DFT results

compound  symmetry  case  functional  remark  result  expt.
tetragonal LiCa₂PSe  P4/mmm  -  DFT-r2SCAN  -  calculated direct gap E_g,dir 1.774 eV  -
monoclinic LaIn₂BiTe₄  P2/m  +3.6% biaxial strain in the (001) plane, other dimensions held  HISS  -  calculated energy band gap 0.28 eV  -
tetragonal Zn₂AlPN₄  I-4  -  AM05  -  directional harmonic mean hole mass ⟨1/m_h*⟩⁻¹ 1.118 m₀  -
orthorhombic Ti₃Ir₂NiGa₂Al  Amm2  -  HISS  -  average DOS within approximately ±0.2 eV of the Fermi level 0.083 states/eV per atom  -
tetragonal Al₄PAs₂Sb  P-42m  -  DFT (LDA)  -  calculated energy band gap 0.56 eV  -
tetragonal K₃H₂F  I4/mmm  -  DFT-HSE06  without LO-TO splitting  highest phonon wavenumber at q = 0 (without LO–TO splitting) 734 cm-1  -
trigonal Ba₃HfTiSnO₉  P3m1  -  TASK  -  calculated energy band gap 3.88 eV  -
rhombohedral Fe₂BiNbO₆  R3  -  r2SCAN+rVV10  -  mean atomic volume 11.9 Å³ per atom  -
rhombohedral Na₃InI₆  R-3  -  DFT-r2SCAN  -  low-frequency dielectric constant 8.4  -
Mg3Zn2Se5  R-3m  -  MACE-MPA-0 (machine-learned potential)  -  incompressibility 66 GPa  -
tetragonal NbPO₅  P4/nmm  -0.8% biaxial strain in the (100) plane  DFT-HSE06  -  calculated direct gap E_g,dir 5.313 eV; strain energy 1.107 meV per atom; half-trace of the in-plane stress tensor (compression negative) -1.847 GPa  -
monoclinic Sr₂Pb₄Te₅S  C2/m  -  DFT-PBEsol  -  lowest ω_opt(Γ) (< 0 if imaginary) 29.41 cm-1  -
rhombohedral LaFClI  R3m  -  rVV10  -  a-axis lattice constant 4.264 Å; c-axis lattice parameter 21.14 Å; ρ 4.793 g/cm3; ⟨d_NN⟩ 2.823 Å  -
tetragonal YSi₂  I4/mmm  -  PET-OMAD-S (machine-learned potential)  -  lowest ω_opt(Γ) (< 0 if imaginary) 192.0 cm-1  -
orthorhombic Ga₅N₄Sb  Imm2  -  DFT-PBEsol  -  lowest ω_opt(Γ) (< 0 if imaginary) 66.21 cm-1  -
monoclinic In₂ZrF₆  C2/m  -  PET-MAD-S 1.6 (machine-learned potential)  -  Hill shear modulus 6.88 GPa; Hill-averaged Young's modulus 17.58 GPa; Hill-averaged Poisson ratio 0.278; aggregate compressional wave velocity V_P 2.327 km s⁻¹; transverse elastic wave velocity in the polycrystal 1.290 km s⁻¹; elastic-constant Debye temperature T_D 159.2 K  -
tetragonal LaPdMnGe₂  I-4m2  at 10 GPa  MACE-MPA-0 (machine-learned potential)  -  mean atomic volume 17.9 Å³ per atom  -
tetragonal Zn₄S₃Se  P-4m2  at 16 GPa  DFT-PBEsol  without LO-TO splitting  highest phonon wavenumber at q = 0 (without LO–TO splitting) 396 cm-1  -
α-PbO2-type GeO2  Pbcn  +1.5% biaxial strain in the (001) plane  DFT-r2SCAN  -  lowest ω_opt(Γ) (< 0 if imaginary) 191.2 cm-1; average ε_∞ 4.178; orientationally averaged refractive index in the long-wavelength limit 2.044  unstrained GeO2 (P42/mnm): electronic permittivity = 4.1 (in the basal plane); unstrained GeO2 (amorphous): refractive index = 1.6 (glass)
SrRuTeO6  P312  at 20 GPa  MACE-MPA-0 (machine-learned potential)  -  mean atomic volume 12.4 Å³ per atom  -
rhombohedral ZnAlPS  R3m  -  PET-MAD-S 1.6 (machine-learned potential)  -  second-order elastic constant C44 37.24 GPa; Hill-averaged Poisson ratio 0.269; aggregate compressional wave velocity V_P 6.403 km s⁻¹; transverse elastic wave velocity in the polycrystal 3.602 km s⁻¹; elastic-constant Debye temperature T_D 439.4 K  -
SrAl2H2  P-3m1  on the lattice of SrGa2H2  DFT-PBEsol  -  ab-plane electron-phonon resistivity at 300 K 18.03 uOhm cm; phonon-limited resistivity along the c axis at 300 K 18.66 uOhm cm; λ_e-ph 0.095; electron mean free path at 300 K 37.21 nm  -
cubic ScIrRhGa  F-43m  -  DFT-HSE06  without LO-TO splitting  highest phonon wavenumber at q = 0 (without LO–TO splitting) 286 cm-1  -
monoclinic MgHgS₂  C2/m  -  DFT (LDA)  -  calculated energy band gap 1.48 eV  -
tetragonal YTi₂InC  P4/mmm  -  DFT-HSE06  -  heat of formation -0.50 eV per atom  -
hexagonal Ti₄CuGaN₂  P-6m2  -  DFT-PBEsol  -  mean atomic volume 12.4 Å³ per atom  -
hexagonal MoTaAlC  P6₃mc  -  PET-OMat-S (machine-learned potential)  -  mean atomic volume 14.1 Å³ per atom  -
tetragonal RbNa₂SbO₄  I-42m  +3% biaxial strain in the (001) plane  DFT-r2SCAN  -  mean atomic volume 17.5 Å³ per atom  -
tetragonal KMnSe₂  I-4m2  on the lattice of KMnTe2  DFT-PBEsol  without LO-TO splitting  highest phonon wavenumber at q = 0 (without LO–TO splitting) 199 cm-1  -
rhombohedral Pt₆Te₃Se  R3  -  DFT-HSE06  -  lowest ω_opt(Γ) (< 0 if imaginary) 51.83 cm-1  -
trigonal Mg₂EuAs₂  P-3m1  -  DFT-PBEsol  -  a-axis lattice constant 4.362 Å; c-axis lattice parameter 7.098 Å; ρ 4.975 g/cm3; ⟨d_NN⟩ 2.736 Å; shortest center-to-vertex distance in the As coordination polyhedron 2.650 Å; distance from As to its farthest first-shell neighbor 2.725 Å  a = 4.393, c = 7.321 Å (X-ray diffraction)
orthorhombic SiS₂  -  -  r2SCAN+D3(BJ)  -  lowest ω_opt(Γ) (< 0 if imaginary) 82.24 cm-1  -